DFT results

PBEsol+U predicts that an atomically thin sheet of CuF2 (isotropic in-plane strain of -1.2%) has an E_vac − E_CBM of 5.95 eV. CHGNet 0.3.0 (machine-learned potential) gives Cd2AsCl [P3m1] (ε_biax = -1.2% in the (0001) plane) a ΔE vs. the undeformed cell of 0.986 meV per atom and a mean in-plane stress σ∥ (positive = tensile) of -0.422 GPa. r²SCAN predicts that Nb2W2As3P5 [Cm] (+1% [010] uniaxial strain) has a maximum first-shell bond length around tungsten of 2.956 angstrom and a mean transverse strain ε_trans of -0.213 %. PBEsol gives rutile GeO2 [P42/mnm] (+1% equibiaxial strain in (001), other strain components zero) a softest optical mode frequency at q = 0 (negative if unstable) of 156.9 cm-1, an ε∞ (isotropic average) of 4.497 and a static refractive index n(0) averaged over directions of 2.121. Measurements on unstrained GeO2 (P42/mnm) find an electronic permittivity of 4.1 (in the basal plane). Measurements on unstrained GeO2 (crystalline, 6-coordinated Ge, P42/mnm) find a refractive index of 2.016 (at 589 nm, mean over crystal directions if anisotropic). LDA gives Pb4SSe2Te [Pm] (remark: doubtful: the gap is so narrow that the bands may be crossed or inverted) a theoretical smallest valence-to-conduction band gap at the same k-point of 0.132 eV. PBEsol gives YLuO3 [R32] a theoretical VBM–CBM gap of 4.20 eV. LDA predicts that Ni3ZnN [Pm-3m] (lattice fixed to that of Ni3ZnC) has a magnetic moment per atom of 0.00 μB per atom. PBE gives TiF [P42/mmc] (at 10 GPa) an electronic DOS in a window of about ±0.2 eV centered on the Fermi energy of 0.977 states/eV per atom.